Compound  Space group  System  Theory  Remark  Result  experiment
hcp rhenium  -  -  vdW-DF-C09  -  density of states within about 0.2 eV of the Fermi energy 0.845 states/eV per atom; ⟨v_F⟩ 5.628 10⁵ m/s; free-carrier plasma energy averaged over all directions 7.858 eV; intraband plasma frequency ω_p (E ∥ ab) 7.235 eV; unscreened plasma frequency along c 8.976 eV; orientation-averaged ρλ product 5.734 10⁻¹⁶ Ω m²  -
Na2Mg2CS  P4mm, No. 99  -  AM05  -  calculated energy band gap 0.67 eV  -
GeSi2N4  P21/m, No. 11  +1.5% shear strain between [010] and [100]  GGA-PBE  -  harmonic average of the effective mass of holes over crystal directions 1.162 m_e; strain energy per atom 0.645 meV/atom; shear component of the stress tensor 1.223 GPa  -
GaInO3  R3c, No. 161  -  LAK  doubtful: it includes the strain energy of another functional's geometry  ΔE_f -2.06 eV/atom  -
ordered Zr0.5Ti0.5Ge  Pmma, No. 51  -  GGA-PBEsol  -  ΔE_f -0.59 eV/atom  -
Hg3PbTe4  Cm, No. 8  -  MACE-MPA-0 (machine-learned potential)  without LO-TO splitting  highest phonon wavenumber at q = 0 (without LO–TO splitting) 132 1/cm  -
LiSbS2  R-3m, No. 166  on the lattice of LiSbSe2  GW (G0W0@PBE)  -  calculated energy band gap 1.40 eV  -
SnPtS4  C2/m, No. 12  -  r²SCAN  -  harmonic average of the effective mass of holes over crystal directions 0.535 m_e  -
copper dichloride (CuCl2)  -  sheet, -1.5% uniaxial strain in its plane, at right angles to a shortest lattice vector  GGA-PBE  -  E_vac − E_F 6.47 eV  -
pyrochlore cadmium pyrotantalate  -  +4.5% biaxial strain in the (110) plane, other dimensions held  GGA-PBE  -  calculated energy band gap 1.72 eV  unstrained Cd2Ta2O7 (Fd-3m): band gap 3.35 eV
LiCuCl2  R-3m, No. 166  -  PW91  -  harmonic average of the effective mass of holes over crystal directions 2.002 m_e  -
Ni3Cu2Al5  P4/mmm  +3% uniaxial strain along [110]  GGA-PBEsol  -  axial stress under uniaxial loading (tensile positive) 4.898 GPa  -
Ti2NiCu  P4/mmm, No. 123  -  PET-OMat-S (machine-learned potential)  -  ΔE_f -0.21 eV/atom  -
Si4C3Ge  R3m, No. 160  -  r2SCAN+rVV10  -  density of states within about 0.2 eV of the Fermi energy 0.217 states/eV per atom  -
K5RbS6  Amm2  -1.5% biaxial strain in the (100) plane  GGA-PBE  -  calculated energy band gap 1.43 eV  -
La3Ti2N3O4  Immm, No. 71  on the lattice of La3Sn2N3O4  RPBE  -  calculated lowest direct bandgap 1.094 eV  -
Au  I4/mmm  -  LDA  -  density of states within about 0.2 eV of the Fermi energy 0.279 states/eV per atom; ⟨v_F⟩ 13.87 10⁵ m/s  -
AlW3  Fm-3m  -  RPBE  -  calculated energy band gap 0.00 eV  -
CuTaS3  Pnma, No. 62  -2% biaxial strain in the (001) plane  GGA-PBEsol  -  lattice parameter a 9.202 Å; b lattice parameter 3.404 Å; c-axis lattice parameter 11.90 Å; density ρ 6.068 g cm⁻³; mean nearest-neighbor separation 2.263 Å; minimum first-shell coordination distance d_min of Ta 2.300 Å  CuTaS3 (Pnma): a = 9.49, b = 3.53, c = 11.82 Å (diffraction, on the paper's own axes)
delafossite AgTaN2  -  -1% biaxial strain in the (0001) plane  r²SCAN  -  perpendicular strain ε_⊥ along the (0001) normal 0.455 %  -
HfNbTi2Si4  Pmmm, No. 47  at 6 GPa  LDA  -  calculated energy band gap 0.00 eV  -
GeSi5C6  P3m1, No. 156  on the lattice of SnSi5C6  GGA-PBE  -  mean nearest-neighbor separation 1.938 Å; ⟨d_NN⟩ (Ge site, 4-fold coordination) 1.994 Å  -
AgAl  P-6m2, No. 187  -  EAM (force field)  doubtful: it relaxed to a cell whose proportions differ from the given one's by over 8%  lowest zone-center optical phonon frequency (negative if imaginary) 93.21 1/cm  -
Bi2InSbTe6  -  sheet  GGA-PBEsol  doubtful  electron affinity χ 4.63 eV  -